First-principles data

## MgAg3Zn3 [P63/m, No. 176]
DFT-HSE06 results
calculated band-gap energy: 0.00 eV

## BaZrPd2Sb2 [P-3m1, No. 164]
DFT-HSE06 results
calculated band-gap energy: 0.00 eV

## AlGeO3 [P-31m, No. 162]
DFT-HSE06 results
calculated band-gap energy: 5.03 eV

## ordered AlAs0.375P0.125Sb0.5 [C2, No. 5]
DFT-HSE06 results
calculated band-gap energy: 1.80 eV

## Rh4NiZn, (100) surface slab, around 13 Å in thickness, indices relative to the ordered structure's axes, outermost Ni exchanged for Co
DFT-HSE06 results
calculated band-gap energy: 0.00 eV

## Zr4Co [Ibam, No. 72], (010)-oriented surface, film 18.9 angstroms in thickness
DFT-HSE06 results
calculated band-gap energy: 0.00 eV

## K2PbSnAs2 [P3m1, No. 156], (11-20)-oriented surface, film 10.5 angstroms in thickness
HISS+SOC results
calculated band-gap energy: 0.93 eV

## NbW3Co2Ni2Ge4 [Pm, No. 6]
rMS-RPBEl results
calculated band-gap energy: 0.00 eV

## Ti5In [Cmmm, No. 65], (010)-oriented surface, film 12.5 angstroms in thickness
DFT-HSE06 results
calculated band-gap energy: 0.00 eV

## Zn5Te3Se2 [C2]
DFT-PBEsol results
calculated band-gap energy: 1.14 eV

## Ti2MoSb [P4/mmm, No. 123]
DFT-HSE06 results
calculated band-gap energy: 0.00 eV

## Cd4HgSeTe4 [Cm], (010) surface, 6.8 Å film
DFT-PBEsol results
calculated band-gap energy: 1.34 eV

## BaSr [P-3m1]
DFT-HSE06 results
calculated band-gap energy: 0.00 eV

## NaLiZnSe2 [C2/m, No. 12], (110)-oriented surface, film 3.8 angstroms in thickness
DFT-r2SCAN results
calculated band-gap energy: 3.17 eV

## Pd8ZnIn2 [C2/m, No. 12]
r²SCAN+SOC results
calculated band-gap energy: 0.00 eV

## rock-salt SnSe, (110)-oriented surface, film 12.6 angstroms in thickness
HSE03 results
calculated band-gap energy: 0.60 eV
experiment: bulk SnSe (orthorhombic (GeS-type, Pnma)): band gap = 0.99 eV (single crystal, 20 K, x-polarised optical absorption)